compound & space group & case & theory & theoretical maximum gap around the Fermi energy [eV] & theoretical energy gap between occupied and unoccupied states [eV] & experiment \\
\hline
monoclinic CsGaS3 & P21/c & In_{Ga}, 1 in 8 & DD-PBE0 & 4.520 & 4.520 & undoped CsGaS3 (P21/c): band gap 2.78 eV (powder, optical absorption edge) \\